Calculated properties

YSc2InN4 (Pmm2), -1% biaxial strain in the (010) plane; r2SCAN meta-GGA; calculated band-gap energy: 1.2 eV
orthorhombic SrCuO₂, at 2.5 GPa; mTASK; calculated band-gap energy: 0.0 eV; vs experiment: SrCuO2 (Cmcm) at ambient pressure: band gap = 1.42 eV (single crystal, 300 K, polarized absorption)
Ba1 Cs1 N3 O6 (R3), fixed CsCaN₃O₆ cell; PBEsol+D3(BJ); calculated band-gap energy: 1.8 eV
Cu1 Ni2 Zn1 (C2/m), fixed Ir₂CuZn cell; HSE06 hybrid DFT; calculated band-gap energy: 0.0 eV
Al1 Cs1 F4 (P4/mmm); HSE06 hybrid DFT; calculated band-gap energy: 9.4 eV
Rb3LaBr6 (R-3); DSH; calculated band-gap energy: 7.8 eV
CsGeF3 (R3c); evGW0@PBEsol; calculated band-gap energy: 7.2 eV
N2 Sc1 Y1 (Cmmm); r2SCAN meta-GGA; calculated band-gap energy: 0.4 eV
Nb3 W1 (Pm3̄n), sheared by +3.38% between the [001] and [110] axes; MN12-SX; calculated band-gap energy: 0.0 eV
Bi2 La1 Pt1 (P4/nmm); MS2; calculated band-gap energy: 0.0 eV
Bi1 Nb1 O6 Pb2 (R3); HSE06 hybrid DFT; calculated band-gap energy: 3.1 eV
Mo1 Ru1 (P4/nmm); HSE06 hybrid DFT; calculated band-gap energy: 0.0 eV; vs experiment: Mo0.5Ru0.5 (alloy): band gap = 0 eV (a metal, no gap)
TiZrSSe3 (P3m1), on the lattice of TiPtSSe3; DFT (PBEsol); calculated band-gap energy: 0.0 eV
Pb4 Se3 Te3 Zn2 (Cm), fixed Pb₄Cd₂Se₃Te₃ cell; DFT (PBEsol); calculated band-gap energy: 0.3 eV
C1 N1 (Pnnm); DD-r2SCANH; calculated band-gap energy: 5.6 eV
BaB2GeO6 (R-3), -1.5% uniaxial strain along [0001]; TM; calculated band-gap energy: 4.3 eV
Er3InO (Pm-3m), on the lattice of Sc3InO; mBEEF; calculated band-gap energy: 0.0 eV
CoO (R3m); HISS (remark: doubtful); calculated band-gap energy: 3.2 eV
Au2 Co4 Mg1 Mn1 N2 (I4/mmm); AM05; calculated band-gap energy: 0.0 eV
AgHg2InSe4 (I-42m); HSE06 hybrid DFT; calculated band-gap energy: 0.3 eV
Ca1 O5 Pb1 Zr1 (P1̄); AM05; calculated band-gap energy: 1.5 eV
MgCd3S3Se (P3m1), at 4 GPa; DFT (PBEsol); calculated band-gap energy: 1.1 eV
Hg1 Se3 Zn2 (C2); r2SCANh; calculated band-gap energy: 1.6 eV
Pb4 S1 Te3 (C2/m); DFT-LDA; calculated band-gap energy: 0.7 eV
HfPbGe2O8 (Pmmm); GW (G0W0@PBEsol); calculated band-gap energy: 1.6 eV
B1 C1 La4 Pd2 Zn2 (I4/mmm), +2.4% uniaxial deformation along [100], cell otherwise fixed; r2SCAN meta-GGA; calculated band-gap energy: 0.0 eV
Cr1 F6 Rb1 (R3̄); HSE06 hybrid DFT (remark: doubtful); calculated band-gap energy: 2.9 eV
antimonselite (Sb₂Se₃), -3% (010) biaxial strain; sX-LDA; calculated band-gap energy: 1.0 eV; vs experiment: unstrained Sb2Se3 (Pnma): band gap = 1.2 eV (300 K)
CrAlS3 (Cmc21), on the lattice of CrAlSe3; HSE06 hybrid DFT; calculated band-gap energy: 1.9 eV
AcKSe2 (R-3m), -3% biaxial strain in the (0001) plane, other dimensions held; r2SCAN meta-GGA; calculated band-gap energy: 2.7 eV
Fe1 Pd1 Pt1 V1 (I4̄m2); DFT-LDA (remark: doubtful); calculated band-gap energy: 0.0 eV
Ni10SnSi (C2/m); BLYP; calculated band-gap energy: 0.0 eV